orthorhombic TaAsSe (Immm) by DFT (PBEsol) -> volume 18.4 Å^3/atom
monoclinic Mn2Fe2Co (Cm) by DFT (PBEsol) -> volume 10.4 Å^3/atom
ScInSe2 (R-3m) by SevenNet-0 (machine-learned potential) -> volume 26.2 Å^3/atom
Zr4VIrGa2 (I4/mmm) by SevenNet-0 (machine-learned potential) -> volume 18.6 Å^3/atom
orthorhombic TlKS (Pnma) by optB88-vdW (remark: doubtful: it relaxed to a cell whose proportions differ from the given one's by over 8%) -> volume 30.1 Å^3/atom
monoclinic ordered Ba0.2Ca0.8Te0.4Se0.6 (Cm) by PET-OMAD-S (machine-learned potential) -> volume 29.6 Å^3/atom
hexagonal Y3PdAl5 (P-62m) by MACE-MPA-0 (machine-learned potential) -> volume 20.9 Å^3/atom
tetragonal LaIr4B4 (P4_2/n) by MACE-MPA-0 (machine-learned potential) -> volume 13.3 Å^3/atom [experiment: volume 12.99 Å³/atom (diffraction)]
orthorhombic Zr2Co2Ni (Immm) by PET-OMat-S (machine-learned potential) -> volume 15.1 Å^3/atom
tetragonal CoNi4Si10 (I4/m) by DFT (PBEsol) -> volume 12.8 Å^3/atom
K4ICl3 (Pm-3m) by LAK -> volume 34.3 Å^3/atom
Ta2NbAg6 (R-3m) by DFT (PBEsol) -> volume 16.6 Å^3/atom
monoclinic TiNbI6 (C2/m) by r2SCAN+D3(BJ) -> volume 35.4 Å^3/atom
orthorhombic Na4C4P3N (Fmm2) by DFT (r2SCAN) -> volume 21.1 Å^3/atom
orthorhombic ordered Mg0.2Cd0.2Hg0.6Te (Imm2) by PET-OMAD-S (machine-learned potential) -> volume 34.3 Å^3/atom
triclinic Si4AsN3O2 (P1) by DFT (r2SCAN) -> volume 13.5 Å^3/atom
tetragonal BaMnNiP2 (I-4m2) by DFT-LDA -> volume 17.1 Å^3/atom
monoclinic Ta2Mo (C2/m) by DFT (PBEsol) -> volume 16.8 Å^3/atom
Li3ClI2 (Imm2) by hybrid DFT (HSE06) -> volume 28.3 Å^3/atom
HgGaTeI (P3m1) by HSE06+D3(BJ) -> volume 31.6 Å^3/atom
H4NF-III by MS2 -> volume 5.7 Å^3/atom [experiment: H4NF (P63mc): volume 10.17 Å³/atom (diffraction)]
trigonal NaRhS2 (P-3m1) by SOGGA -> volume 17.4 Å^3/atom
monoclinic ordered NaTa0.5Nb0.5Se1.5Te0.5 (Cm) by SevenNet-l3i5 (machine-learned potential) -> volume 22.1 Å^3/atom
trigonal Ta3MoGa2C2 (P3m1) by PET-MAD-S 1.6 (machine-learned potential) -> volume 13.9 Å^3/atom
Ga4AlSb5 (I-4) by PET-OMAD-S (machine-learned potential) -> volume 28.6 Å^3/atom
tetragonal Ta5W4Ru (P4/mmm) by SevenNet-l3i5 (machine-learned potential) -> volume 16.8 Å^3/atom
orthorhombic CaAuZn2 (Cmcm) by r2SCAN+SOC -> volume 19.3 Å^3/atom
tetragonal Sc5PtAu4 (P4/mmm) by MACE-MPA-0 (machine-learned potential) -> volume 19.4 Å^3/atom
tetragonal Pb4SnS3Te2 (I4mm) by DFT (PBEsol) -> volume 28.7 Å^3/atom
Gd2S3-type yttrium sesquioxide (Pnma) by DFT (r2SCAN) -> volume 12.8 Å^3/atom [experiment: Y2O3 (Ia-3): volume 14.87 Å³/atom (diffraction)]
Sc2ZnGa (Fm-3m) by PET-OMAD-S (machine-learned potential) -> volume 18.0 Å^3/atom
tetragonal Ir4Pt5 (I4/mmm) by PET-OMat-S (machine-learned potential) -> volume 15.1 Å^3/atom